Calculated properties

Au₂Sc₇Te₂ (Imm2) was studied in r2SCAN meta-GGA, where its ΔHf equals -0.86 eV/atom.

SnZr (Fm3̄m) was studied in r2SCAN meta-GGA, where its ΔHf equals -0.42 eV/atom.

Within r²SCAN+rVV10, InHoTe₂ (R3̄m) is found to have a ΔHf of -1.13 eV/atom.

Within DFT (PBEsol), Bi₁₆Au₁₂La₁₁Sb (P4̄) is found to have a ΔHf of -0.77 eV/atom.

rock-salt rubidium chloride (Fm3̄m) was studied in r²SCAN+rVV10, where its ΔHf equals -2.28 eV/atom. When it is measured, the formation enthalpy is -436 kJ/mol (298 K, thermochemical tables).

Within r²SCANh, Nb₁₅Ba₈SbO₄₈ (Cm) is found to have a ΔHf of -3.04 eV/atom.

Al₃AuTa₂ (P6₃/mmc) was studied in r2SCAN meta-GGA, where its ΔHf equals -0.43 eV/atom.

Within r2SCAN meta-GGA, Al₂Mg₂S₅ (P3̄m1) is found to have a ΔHf of -1.45 eV/atom.

TlPd₁₅Th₄ (P4/m) was studied in r2SCAN meta-GGA, where its ΔHf equals -0.84 eV/atom.

Pb₂K₆O₅ (P1̄) was studied in r2SCAN meta-GGA, where its ΔHf equals -1.40 eV/atom.

Within r²SCAN+rVV10, ZnMgSi₂P₄ (I4̄) is found to have a ΔHf of -0.44 eV/atom.

TbAl4 (Imma) was studied in r2SCAN meta-GGA, where its ΔHf equals -0.37 eV/atom.

NaCuSe (P4/nmm) was studied in r²SCANh, where its ΔHf equals -0.78 eV/atom.

Within r2SCAN meta-GGA, InHg₂AgTe₄ (I4̄2m) is found to have a ΔHf of -0.29 eV/atom.

Sc₂La₂Si₂O (I4/mmm) was studied in r2SCAN meta-GGA, where its ΔHf equals -1.56 eV/atom.

Within r2SCAN meta-GGA, magnesium aluminium oxide (P4₁22) is found to have a ΔHf of -3.26 eV/atom. Measurements on MgAl2O4 (spinel, Fd-3m) find a formation enthalpy of -549.5 kcal/mol (298.15 K, activity-corrected Al-Mg melt equilibrium).

CeNBr (P4/nmm) was studied in HSE06+D3, where its ΔHf equals -1.85 eV/atom.

Within r2SCAN meta-GGA, PbHf₃N (Pm3̄m) is found to have a ΔHf of -0.57 eV/atom.

Within r2SCAN meta-GGA, InLa₂O₂ (I4/mmm) is found to have a ΔHf of -2.63 eV/atom.

In₂CuAsTe₂ (I4̄m2) was studied in HSE06+D3, where its ΔHf equals -0.31 eV/atom.

Zn₂TeI₃ (P2₁/c) was studied in r²SCAN+D4, where its ΔHf equals -0.58 eV/atom.

Hf₃YN (Pmn2₁) was studied in r2SCAN meta-GGA, where its ΔHf equals -0.72 eV/atom.

Zn₂₄Hg₇PbS₃₂ (Cm) was studied in HSEsol, where its ΔHf equals -0.79 eV/atom.

Within r2SCAN meta-GGA, Cd₄MgTe₅ (I4̄m2) is found to have a ΔHf of -0.67 eV/atom.